{"compound": "rhombohedral Cu5Ge", "space_group": "R32", "method": "AM05", "calculated band gap [eV]": 0.00}
{"compound": "monoclinic In3AlSbPAs2", "space_group": "Cm", "method": "DFT-LDA", "calculated band gap [eV]": 0.00}
{"compound": "MgCN2", "space_group": "R-3m", "system": "-2% biaxial strain in the (0001) plane", "method": "hybrid DFT (HSE06)", "calculated band gap [eV]": 4.91}
{"compound": "KAgSe", "space_group": "P4/nmm", "method": "r²SCAN+SOC", "calculated band gap [eV]": 0.85}
{"compound": "Ge3Ga3Sb3SeS2", "space_group": "P31m", "system": "-1% uniaxial strain along [11-20]", "method": "r²SCAN+rVV10", "calculated band gap [eV]": 0.56}
{"compound": "CuMn2InS4", "space_group": "I-42m", "method": "hybrid DFT (HSE06)", "calculated band gap [eV]": 2.40}
{"compound": "hexagonal WMo3Se8", "space_group": "P-6m2", "system": "+1.5% strain applied along the [11-20] axis", "method": "r²SCAN+D3(BJ)", "calculated band gap [eV]": 0.95}
{"compound": "CuAgPb2N2O2", "space_group": "Pm", "method": "TASK", "calculated band gap [eV]": 0.00}
{"compound": "tetragonal Hf2SiGeO8", "space_group": "I-4m2", "method": "MN15", "calculated band gap [eV]": 8.82}
{"compound": "orthorhombic La2Se3S", "space_group": "Imm2", "method": "hybrid DFT (HSE06)", "calculated band gap [eV]": 2.01}
{"compound": "orthorhombic MgSiN2", "space_group": "Pna21", "system": "+1.6% biaxial strain in the (001) plane, other dimensions held", "method": "hybrid DFT (HSE06)", "calculated band gap [eV]": 5.19, "experimental value": "unstrained MgSiN2 (wurtzite-type superstructure, orthorhombic, Pna21): band gap = 5.6 eV (powder, X-ray absorption and emission spectroscopy)"}
{"compound": "Ir4Cu3", "space_group": "R3", "system": "at 10 GPa", "method": "optB86b-vdW", "calculated band gap [eV]": 0.00}
{"compound": "cubic SrIn2O4 (strontium indium oxide)", "space_group": "Fd-3m", "method": "DD-RSH-CAM", "calculated band gap [eV]": 4.66, "experimental value": "SrIn2O4 (tunnel structure, Pnma): band gap = 3.6 eV"}
{"compound": "monoclinic HgBiOTe", "space_group": "C2", "method": "AM05", "calculated band gap [eV]": 0.00}
{"compound": "trigonal TaPd2P2", "space_group": "P-3m1", "system": "at the lattice parameters of ZrPd2P2", "method": "HSEsol", "calculated band gap [eV]": 0.00}
{"compound": "NaLi2BiBr6", "space_group": "R-3", "system": "+2.25% biaxial strain in the (0001) plane", "method": "PBEsol+D3", "calculated band gap [eV]": 3.28}
{"compound": "ZnPbSn2P3Sb", "space_group": "P1", "system": "-1% biaxial strain in the (100) plane", "method": "hybrid DFT (HSE06)", "calculated band gap [eV]": 0.50}
{"compound": "trigonal VSnS2Se2", "space_group": "P-3m1", "method": "HSE06+D3(BJ)", "remark": "doubtful", "calculated band gap [eV]": 0.38}
{"compound": "tetragonal Al4Nb7Mo", "space_group": "I4/mmm", "method": "DFT-LDA", "calculated band gap [eV]": 0.00}
{"compound": "antiperovskite tetramanganese nitride", "system": "at 12 gigapascals", "method": "DFT (r2SCAN)", "calculated band gap [eV]": 0.00}
{"compound": "orthorhombic BeZn3Se2Te2", "space_group": "Pmm2", "system": "at 3 gigapascals", "method": "r²SCAN-L", "calculated band gap [eV]": 1.87}
{"compound": "orthorhombic K4SiGeP4", "space_group": "I222", "system": "-1% strain applied along the [001] axis", "method": "DFT (PBEsol)", "calculated band gap [eV]": 0.98}
{"compound": "orthorhombic InGaSe2", "space_group": "Pmn2_1", "method": "CAM-B3LYP", "calculated band gap [eV]": 3.60}
{"compound": "CaTiPd2", "space_group": "P4/mmm", "system": "on the lattice of CaTiNi2", "method": "hybrid DFT (HSE06)", "calculated band gap [eV]": 0.00}